formula & space group & case & expt. & theory & result \\
\hline
Ga3AlPSb3 & R3m & - & - & r2SCAN+D3(BJ)-ATM & V/N 26 Å^3/atom \\
AcSr2NaTe3Se & Pm & - & - & GGA-PBEsol & electron band mass 0.40 m₀ \\
TiO2(B) & C2/m & +1.5% shear deformation between [001] and [010] & - & DFT-LDA & energy relative to the unstrained structure 0.476 meV atom⁻¹; shearing stress 0.882 GPa \\
LaLiSe2 & R-3m & - & - & SevenNet-l3i5 (machine-learned potential) & heat of formation -1.7 eV atom⁻¹ \\
FeN4 & P-1 & (001) in-plane biaxial strain of -3%, no out-of-plane cell relaxation & - & HSE & total magnetic moment per atom 0.0 μ_B/atom \\
In2TlKF4 & Pm & - & - & HSE & calculated Eg 1.4 eV \\
HfTaAu & P4/nmm & - & - & GAM & heat of formation -0.2 eV atom⁻¹ \\
3R-GaSe & - & - & band gap 2.0 eV & vdW-DF-C09 & calculated minimum vertical band gap 0.711 eV \\